DFT results

At the PBEsol level, TaW5Cr intermetallic (Fmm2) shows a volume per atom of 15.3 Å3/atom. According to HSE06, CdZnSSe (P63mc) (+1% equibiaxial strain in (10-10)) has a volume per atom of 24.5 Å3/atom. According to PBEsol, Au2Co2TeO6 (C2/m) (+3% equibiaxial strain in (010)) has a volume per atom of 14.0 Å3/atom. According to MS1, InB3P4 (Cm) has a volume per atom of 19.2 Å3/atom. At the r²SCAN level, the sodium thallium mercury antimonide NaTlHg2Sb2 (P-3m1) shows a volume per atom of 29.8 Å3/atom. At the rVV10 level, C6H9N3Se2 (P21) (remark: doubtful) shows a volume per atom of 12.9 Å3/atom. According to LDA, Ni2CuSn intermetallic (P4/mmm) has a volume per atom of 12.4 Å3/atom. When Ni2CuSn (Fm-3m) is measured, the volume is 13.05 Å³/atom (diffraction). At the AM05 level, Cd2BO3F (R-3c) shows a volume per atom of 20.7 Å3/atom.